| compound | space group | system | method | remark | compression modulus [GPa] | measured |
|---|---|---|---|---|---|---|
| rock-salt CaO | - | - | PBE | - | 106 | bulk modulus 114.7 GPa (lime, 298 K, adiabatic, from single-crystal constants) |
| TaTiAl6 | Cmmm, no. 65 | - | PET-OMAD-S (machine-learned potential) | - | 113 | - |
| heazlewoodite (Ni3S2) | - | - | PBEsol | - | 148 | - |
| RuVN2 | P-6m2, no. 187 | - | MACE-MPA-0 (machine-learned potential) | - | 330 | - |
| alpha-MoB | - | - | PET-OMAD-S (machine-learned potential) | - | 283 | bulk modulus 311 GPa (powder, angle-dispersive X-ray diffraction in a diamond anvil cell) |
| NbMo | Pm-3m, no. 221 | - | SevenNet-l3i5 (machine-learned potential) | - | 220 | - |
| diamond-cubic Ge | - | -0.75% biaxial strain in the (001) plane | PBEsol | - | 71 | unstrained Ge (Fd-3m): bulk modulus 75.2 GPa (single crystal, 298 K, from single-crystal stiffnesses) |
| ZrNbCN | P3m1, no. 156 | - | PBEsol | - | 283 | - |
| KBrO3 | R3m, no. 160 | - | PBEsol | - | 21 | bulk modulus 18.8 GPa (powder, high-pressure X-ray diffraction) |
| InBP2 | P-4m2, no. 115 | - | PBEsol | - | 100 | - |
| rock-salt LuS | - | - | r2SCAN | - | 111 | - |
| B2 LuAu | Pm-3m, no. 221 | - | PET-OMAD-S (machine-learned potential) | - | 96 | - |
| NbC | P63/mmc, no. 194 | - | PET-MAD-S 1.6 (machine-learned potential) | - | 304 | NbC (Fm-3m): bulk modulus 300 GPa (ultrasonic) |
| InGaO2 | R-3m, no. 166 | - | PBEsol | - | 145 | - |
| rock-salt PbSe | Fm-3m | at 2 GPa | PBE | - | 56 | PbSe (rock salt, Fm-3m): bulk modulus 47.9 GPa (298 K, high-pressure neutron powder diffraction) |
| AlNbC2 | P3m1, no. 156 | - | PET-OMat-S (machine-learned potential) | doubtful | 195 | - |